First-principles data

Q: What does r2SCAN+rVV10 give for ThNI (space group P4/nmm, tetragonal)?
A: The constant-volume specific heat (Cv, 298 K) is 0.175 J/g·K.

Q: What does r2SCAN give for Sr5V3O14 (space group P6_3/m, hexagonal)?
A: The E_f is -2.93 eV atom⁻¹.

Q: What does r2SCAN give for B1 RbF?
A: The root-mean-square displacement of Rb along one axis at 0 K is 0.052 Å and the root-mean-square displacement of F along one axis at 0 K is 0.075 Å.

Q: What does r2SCAN give for Au4CdK2S4 (space group Ibam, orthorhombic) (temp. 300 K)?
A: The 50% quantile of the κL-weighted phonon frequency distribution is 19 cm^-1 and the 90% quantile of the κL-weighted phonon frequency distribution is 75 cm^-1.

Q: What does r2SCAN+rVV10 give for GeTe (space group Pnma, orthorhombic) (remark: without LO-TO splitting)?
A: The highest phonon wavenumber at q = 0 (without LO–TO splitting) is 187 cm^-1.
In the lab, GeTe (rhombohedral, R3m) shows a highest zone-centre phonon of 122 cm⁻¹ (A1 mode, Raman).

Task: estimate the r2SCAN with spin–orbit coupling result for HgCuAgSiSe4 (space group I-4, tetragonal) (remark: The undoped crystal's own electrons and holes change the coefficient by 10 μV/K or more up to 10¹⁸ per cm³ at 300 K, up to 10¹⁹ at 600 K and up to 10²⁰ at 900 K, and the second set's often at heavier doping and lower temperature too. Those values, of which some even have their sign reversed, hang on the gap, and on giving electrons and holes the same relaxation time. r2SCAN usually makes a gap too narrow. HSE06 gives these bands a gap of 0.80 eV).
Answer: intrinsic conductivity per unit relaxation time (σ/τ) at T = 300 K 0.076 ×10¹⁸ per Ω m s, intrinsic conductivity per unit relaxation time (σ/τ) at T = 600 K 0.77 ×10¹⁸ per Ω m s and intrinsic conductivity per unit relaxation time (σ/τ) at T = 900 K 2.2 ×10¹⁸ per Ω m s

Q: What does r2SCAN+U give for NiSbF5 (space group P-1, triclinic)?
A: The root mean square displacement (RMSD) of F along the crystallographic a axis at 298 K is 0.133 Å, the rms displacement of F along the b axis at 298 K is 0.141 Å and the F c-axis RMS displacement at 298 K is 0.135 Å.

Q: What does r2SCAN+rVV10 give for Al2Sr3P4 (space group Pnnm, orthorhombic) (temp. 600 K)?
A: The median group velocity of heat-carrying phonons along the direction of highest thermal conductivity is 2.2 km/s and the median phonon lifetime (heat-carrying modes, κ_max direction) is 5.4 ps.

Q: What does r2SCAN give for spinel FeCo2S4?
A: The root-mean-square displacement of Co along one axis at 298 K is 0.065 Å, the root-mean-square displacement of Fe along one axis at 298 K is 0.079 Å and the root-mean-square displacement of S along one axis at 298 K is 0.073 Å.

Q: What does r2SCAN give for V2Zn3O8 (space group C2/c, monoclinic) (remark: without LO-TO splitting)?
A: The highest phonon wavenumber at q = 0 (without LO–TO splitting) is 927 cm^-1.

Q: What does r2SCAN give for α-Si3N4 (space group P31c)?
A: The Frohlich mass (hole) is 3.2 m₀ and the Fröhlich effective mass for electrons is 0.80 m₀.

Q: What does r2SCAN give for B8O (space group Cm, monoclinic) (temp. 300 K)?
A: The phonon frequency below which 50% of the heat is carried for a grain size of 100 nm is 233 cm^-1 and the phonon frequency below which 90% of the heat is carried for a grain size of 100 nm is 439 cm^-1.

Task: estimate the r2SCAN result for BaSb2B4O12 (space group C2/c, monoclinic).
Answer: frequency of the strongest IR mode 1355 cm^-1, intensity of the strongest IR band 2560 km/mol, IR intensity summed over all modes 16355 km/mol and highest polar LO phonon frequency 1463 cm^-1

Task: estimate the r2SCAN result for Ba2ZnWO6 (space group Fm-3m).
Answer: dE_g/dT due to thermal expansion at 300 K 0.04 meV/K, ΔEg from zero-point lattice expansion 10 meV and thermal expansion (TE) correction to the static-lattice bandgap at 300 K 20 meV

Task: estimate the r2SCAN and r2SCAN+rVV10 result for SrCaMgAs2 (space group Cmc21).
Answer: highest polar LO phonon frequency 322 cm^-1

Task: estimate the r2SCAN+U result for IrCrLaO6 (space group P-31c, trigonal) (temp. 300 K).
Answer: third- to second-order force ratio F3/F2 in percent at classical thermal displacements 16, percentage contribution of four-phonon processes to the scattering of heat-carrying phonons 6 and percentage of lattice thermal conductivity from wave-like tunnelling 6

Q: What does r2SCAN give for chalcopyrite Ga0.5Al0.5N (temp. 600 K)?
A: The 50% quantile of the κL-weighted phonon frequency distribution is 103 cm^-1 and the 90% quantile of the κL-weighted phonon frequency distribution is 212 cm^-1.

Q: What does r2SCAN give for CrMnZnS4 (space group Imma, orthorhombic) (temp. 300 K)?
A: The third- to second-order force ratio F3/F2 in percent at classical thermal displacements is 18, the percentage contribution of four-phonon processes to the scattering of heat-carrying phonons is 5 and the percentage of lattice thermal conductivity from wave-like tunnelling is 3.

Task: estimate the r2SCAN result for SnMg2O4 (space group P4_122, tetragonal) (remark: without LO-TO splitting).
Answer: highest phonon wavenumber at q = 0 (without LO–TO splitting) 668 cm^-1

Q: What does r2SCAN give for alpha-Bi2O3?
A: The root-mean-square displacement of Bi along one axis at 298 K is 0.094 Å and the root-mean-square displacement of O along one axis at 298 K is 0.111 Å.

Task: estimate the HSE06 with spin–orbit coupling result for conduction-band electrons in SnZnAs2 (space group P-4m2, tetragonal).
Answer: maximum PF/τ at 300 K 3.4 ×10¹⁰ W/(m K² s), maximum PF/τ at 600 K 11 ×10¹⁰ W/(m K² s) and maximum PF/τ at 900 K 22 ×10¹⁰ W/(m K² s)

Task: estimate the r2SCAN with spin–orbit coupling result for electrons in Na2ZnSiO4 (space group Pc).
Answer: Seebeck coefficient S at T = 900 K and doping concentration 1e+18 cm⁻³ -530 μV/K, Seebeck coefficient S at T = 900 K and doping concentration 1e+19 cm⁻³ -334 μV/K and Seebeck coefficient S at T = 900 K and doping concentration 1e+20 cm⁻³ -152 μV/K

Q: What does r2SCAN give for palmierite-type V2Ba3O8?
A: The direction-averaged coefficient of linear thermal expansion (CLTE) at 300 K is 15.4 10⁻⁶/K, the αL (full QHA, 300 K) is 17.5 10⁻⁶/K, the average Gruneisen parameter at 300 K is 1.72, the thermal pressure coefficient γV at 300 K is 3.5 MPa/K, the relative volume increase due to zero-point motion is 0.64 % of volume and the 300 K volume is 16.16 Å3/atom.
Measurements on it find a volume of 15.88 Å³/atom (diffraction).

Task: estimate the r2SCAN+U result for MoMnF6 (space group P-1, triclinic).
Answer: centroid of the Mn-projected phonon DOS 200 cm^-1, centroid of the Mo-projected phonon DOS 258 cm^-1 and centroid of the F-projected phonon DOS 288 cm^-1